compound, space group, system, method, volume [Å³ per atom], experiment
ScTa2CoB4, Immm, -, r2SCAN, 11.5, -
YOs4B4, P42/nmc, no spin, PBE, 12.0, -
Pb2YOsO6, C2/m, -, r2SCAN, 14.0, -
CsBiTe4, P4/nbm, -, r²SCAN+rVV10, 38.3, -
RbOsCl6, P4/nmm, -, r²SCAN+rVV10, 28.6, -
SrCrF4, I4/mcm, -, r2SCAN, 14.7, volume = 14.64 Å³/atom (diffraction)
CsLiS, P213, -, r2SCAN, 27.0, -
Zn2C, Fm-3m, -, r2SCAN, 11.4, -
Na4TiSe4, P-42_1c, -, HSEsol, 25.5, Na4TiSe4 (C2/c): volume = 25.60 Å³/atom (diffraction)
AlHfTaO6, P-1, -, PBE, 11.2, -
Zr5Nb3Cd2Al4, Pmm2, -, r2SCAN, 19.1, -
sodium triniobate (NaNb3O8), Ibam, -, r2SCAN, 11.2, volume = 11.08 Å³/atom (diffraction)
Li2BeOF2, R3m, -, PBE0, 7.5, -
ZrNbSi, I4/mmm, -, PBE, 18.2, -
SrAuIn, Pnma, -, PBE, 27.1, -
europous sulfate (EuSO4), P2_1/c, -, r2SCAN, 13.2, -
barium zinc fluoride (BaZnF4), Cmcm, -, r²SCAN+rVV10, 14.1, "BaZnF4 (Cmc21): volume = 14.81 Å³/atom (100 K, diffraction)"
ScV2Mn6Ge4, P6/mmm, -, r2SCAN, 14.2, -
MnFe7C, I-4m2, -, r2SCAN, 11.3, -
Cs3BaI5, R-3c, -, r2SCAN, 56.6, -
chalcopyrite ZnSnP2, I-42d, -, r²SCAN+rVV10, 22.4, -
CaI2, I41/amd, -, r²SCAN+rVV10, 41.3, -
Gd2Pt, Pnma, -, r2SCAN, 25.7, volume = 25.52 Å³/atom (diffraction)
TiAsSe, Immm, -, r2SCAN, 18.0, -
TiAu2, Immm, -, r2SCAN, 16.9, TiAu2 (I4/mmm): volume = 16.74 Å³/atom (diffraction)
SrZn2, P6_3/mmc, -, r2SCAN, 22.2, SrZn2 (Imma): volume = 24.28 Å³/atom (diffraction)
AgPdF3, I4/mcm, -, r2SCAN, 14.1, -
LiCa2YO4, Fmmm, -, r2SCAN, 13.2, -
YbLu2Te4, C2/m, -, r²SCAN+rVV10, 32.3, -
MgFe2SiO6, P-1, -, PBE, 10.8, -
LiFe2F6, P312, -, r²SCAN+U, 11.5, LiFe2F6 (P42nm): volume = 11.34 Å³/atom (diffraction)
RbBaNb2S6, P-3m1, -, r2SCAN, 24.8, -